Calculated properties

RPBE gives mullite-type BiMn2O5 (remark: of the electrons alone, at long wavelengths) a refractive index of 3.00 and a Δn of 0.237.
r2SCAN+rVV10 with independent particles and G0W0's gap gives α-germanium selenide (geometry: r2SCAN-rVV10) (remark: at long wavelengths) a refractive index of 3.45 and a Δn of 0.0918. When GeSe (Pnma) is measured, the refractive index is 4.25 (at 589 nm).
BLYP predicts that B1 sodium iodide (remark: of the electrons alone, at long wavelengths) has a refractive index of 1.78 and a Δn of 0.000. Experiment gives NaI (Fm-3m) a refractive index of 1.85 (298 K, Tl-activated).
r2SCAN predicts that hambergite (Be2(BO3)(OH)) (geometry optimized at the r²SCAN-D4 level) (remark: of the electrons alone, at long wavelengths) has a refractive index of 1.60 and a Δn of 0.0742. In experiments on it, the refractive index is 1.59 (hambergite, at 589 nm, mean refractive index) and the size of the birefringence is 0.072 (hambergite, single crystal, at 589 nm).
B3LYP predicts that beryl (Be3Al2Si6O18) (remark: of the electrons alone, at long wavelengths) has a refractive index of 1.54 and a Δn of 0.00374. In the lab, it shows a refractive index of 1.598 (beryl, at 589 nm) and a size of the birefringence of 0.006 (beryl, single crystal, at 589 nm).
HSE06+D3 predicts that potassium nitrate phase II (remark: of the electrons alone, at long wavelengths) has a refractive index of 1.43 and a Δn of 0.156. In experiments on KNO3 (Pnma), the refractive index is 1.335 (at 589 nm, lower of two listed indices) and the size of the birefringence is 0.172 (niter, single crystal, at 589 nm).
revPBE+D3 gives chalcopyrite zinc silicon arsenide (remark: of the electrons alone, at long wavelengths) a refractive index of 3.50 and a Δn of 0.0341. As measured, it has a refractive index of 3.1 (experimental value quoted from a compilation).
r2SCAN predicts that trigonal selenium (remark: of the electrons alone, at long wavelengths) has a refractive index of 2.86 and a Δn of 0.769. In the lab, it shows a refractive index of 2.78 (trigonal, in the basal plane, 300 K, from 9 to 23 um) and a size of the birefringence of 1.04 (trigonal).